Calculated properties

formula, space group, system, method, remark, result, experiment
Co1 O6 P1 Sr2, "Fm-3m, #225", -, LDA, -, net spin moment 0.40 μ_B/atom, -
famatinite Cu3SbS4, -, +0.5% [001] uniaxial strain, PET-OMAD-S (machine-learned potential), -, volume 19.0 Å3/atom, unstrained Cu3SbS4 (I-42m): volume 19.49 Å³/atom (diffraction)
BaZnCu2P2, P-3m1, -, r2SCAN, -, theoretical density 6.025 g cm⁻³; mean NN distance 2.568 Å; length of lattice vector a 4.061 Å; length of lattice vector c 7.561 Å; mean distance d_avg of the 12 nearest atoms from the Zn site 2.708 Å, -
F6 Hg1 Pb1, "P-3, #147", -, HSE06, -, theoretical E_gap 0.00 eV, -
Br1 Cr2 I1 Te2, "Pmm2, #25", spin polarization neglected, r2SCAN+rVV10, -, theoretical E_gap 0.00 eV, -
Na2 O6 Se1 Zr1, "R-3, #148", "biaxial ε_∥ = +1%, (0001) plane", HSE06, -, theoretical E_gap 3.67 eV, -
Fe1 Ge2 Lu1 Zr1, "C2/m, #12", lattice fixed to that of ScZrFeGe2, PBEsol, -, electronic DOS in a window of about ±0.2 eV centered on the Fermi energy 0.680 states/eV per atom, -
Mg1 O2 Sr1, "Cmcm, #63", -, r2SCAN, -, volume 13.9 Å3/atom, -
Mo2 O8 Pb1 Sr1, "I-4, #82", -, HSE06, -, length of lattice vector a 5.449 Å; length of lattice vector c 12.11 Å; theoretical density 5.679 g cm⁻³; mean NN distance 1.906 Å; minimum first-shell distance around Pb 2.626 Å; longest Pb bond length in the first coordination shell 2.657 Å, -
Ba1 K2 Mn1 O8 V2, "P-3m1, #164", "+2% (11-20) biaxial strain, out-of-plane dimension fixed", PBEsol, -, maximum spin magnetic moment on a single atom 4.004 μ_B; elastic strain energy 5.029 meV per atom; mean in-plane stress σ_∥ (positive = tensile) 3.051 GPa, -
Sr2ScRuO6, P4/mmm, P4/mmm order with 67% unlike pairs, SevenNet-0 (machine-learned potential), -, energy difference ΔE with respect to the Fm-3m ordered configuration 42.59 meV per atom, -
rubidium chloride, "Fm-3m, #225", lattice fixed to that of KCl, GW (G₀W₀@PBE), -, theoretical E_gap 8.23 eV, "unstrained RbCl (NaCl structure, Fm-3m): band gap 8.5 eV"
Ni7 W1, "Fm-3m, #225", -, LDA (VWN), doubtful, maximum spin magnetic moment on a single atom 0.000 μ_B, -
Mo1 Ni3, "Pmmn, #59", -, SevenNet-0 (machine-learned potential), -, volume 11.9 Å3/atom, volume 11.90 Å³/atom (diffraction)
nickel diselenide, "P6_3mc, #186", -, HSE06+D3(BJ), -, volume 17.4 Å3/atom, NiSe2 (Pa-3): volume 17.67 Å³/atom (diffraction)
Hf1 Ni2 Si2, "I4/mmm, #139", "uniaxial strain ∥ [110]: +1%, transverse dimensions constant", r2SCAN, -, mean NN distance 2.374 Å; minimum first-shell distance around Si 2.250 Å; longest Si bond length in the first coordination shell 2.303 Å, -